B3LYP gives Ba7ScTa16O48 (space group Cm) a calculated band gap of 1.78 eV.

r²SCAN gives La2Mn2Si2N (space group C2/m) an energy of the cheapest swap of two unlike atoms of 2.18 eV.

r2SCAN+rVV10 gives Zr2Ga3 (space group Fdd2) a density of 7.32 g/cm³, an energy above competing phases of -3 meV/atom, a cohesive energy of 4.92 eV/atom and a states at Fermi level of 0.46 per eV per atom.

r²SCAN predicts that La2IrZn3 (space group Cm) has a shear modulus of 17 GPa and a Young's modulus of 46 GPa.

r²SCAN gives MgHfCo4 (space group No. 216) a formation energy of -0.16 eV per atom.

r²SCAN predicts that Fe3Ni (010) (space group No. 65) has a work function of 4.71 eV.

HSE gives stannite copper magnesium tin selenide a calculated band gap of 0.95 eV.

r²SCAN predicts that GdIrCu (space group No. 62) has a bulk modulus of 129 GPa.

HSE gives Hg4BeSe5 (space group No. 82) a calculated band gap of 0.58 eV.

r²SCAN predicts that aragonite (calcium carbonate) has a net magnetic moment of 0.00 μB per atom.

spin-polarised G₀W₀@r2SCAN predicts that spinel ZnFe2O4 (space group Fd-3m) (start: r²SCAN) has a margin from the conduction edge up to the lowest empty d level by G0W0 from r2SCAN of 0.00 eV.

r²SCAN predicts that Hf2TaC3 (10-12) (space group No. 164) (remark: on (10−12), O next to Hf, H to C) has an energy of H2O's fragments side by side in r2SCAN of -1.21 eV.

r²SCAN predicts that KNa2P3O9 (space group No. 2) has a net magnetic moment of 0.00 μB per atom.

In experiments on ZnAl2Se4 (I-4), the band gap is 3.52 eV (13 K, optical energy gap). HSE predicts that zinc aluminum selenide (space group No. 82) has a calculated band gap of 3.30 eV.

BEEF-vdW, on RPBE's structures predicts that Dy2Pt9Ge3 (100) (space group No. 15) has an adsorption energy of O by BEEF-vdW of 0.22 eV, an adsorption energy of CO by BEEF-vdW of -1.73 eV and an adsorption energy of O less that of CO by BEEF-vdW of 1.95 eV.

r²SCAN gives Co14Au (space group No. 136) a bulk modulus of 201 GPa.